At the PBEsol level, MoN2Nb [Cm] ((001) in-plane biaxial strain of +2%, no out-of-plane cell relaxation) shows a calculated band gap of 0.00 eV. According to PBEsol, PtRu [P4/mmm] (-1.6% equibiaxial strain in (001)) has a cell volume per atom of 13.9 A^3/atom. At the PBEsol level, C8NbSi7 [P3m1] ((0001) in-plane biaxial strain of +3%, no out-of-plane cell relaxation) shows an energy difference ΔE with respect to the unstrained lattice of 32.17 meV atom⁻¹ and an average in-plane normal stress (+ tensile, − compressive) of 14.98 GPa. At the WC level, Ga3Nd [Pm-3m] (-1.6% equibiaxial strain in (001)) shows a density of states within about 0.4 eV of the Fermi energy of 1.437 states/eV per atom and a largest single-site spin moment (m_max) of 3.178 Bohr magnetons. At the LDA level, Ge3PtRu3Si [Pm] shows a density of states within about 0.2 eV of the Fermi energy of 0.468 states/eV per atom. According to PET-MAD-S 1.6 (machine-learned potential), C2Mo3N4Ti3 [P-3m1] (remark: without LO-TO splitting) has a maximum zone-center phonon frequency (no LO-TO splitting) of 684 cm-1. At the LAK level, TiRuO3 [R3c] (+2% uniaxial strain along [0001]) shows a calculated band gap of 0.63 eV. At the LDA+SOC level, C7Si4Sn5 [P3m1] shows a calculated band gap of 0.00 eV. At the CHGNet 0.3.0+D3(BJ) (machine-learned potential) level, O2Sn [P4_2/nmc] shows a cell volume per atom of 11.6 A^3/atom. Experiment gives O2Sn (P42/mnm) a volume of 11.91 Å³/atom (diffraction). At the PBE level, CuIr [P4/mmm] shows a cell volume per atom of 13.4 A^3/atom. At the PBE level, V5P4Br4 [Cm] (+1% biaxial strain in the (001) plane) shows a maximum first-shell P–neighbour separation r_max of 2.618 Å and a perpendicular strain ε⊥ along the (001) normal of -0.409 %. According to HSE06@PBE, hexagonal CdSe (under uniaxial strain of -3% in the [0001] direction) has a calculated smallest direct gap of 1.460 eV. Experimentally, unstrained CdSe (hexagonal, P63mc) has a band gap of 1.7 eV.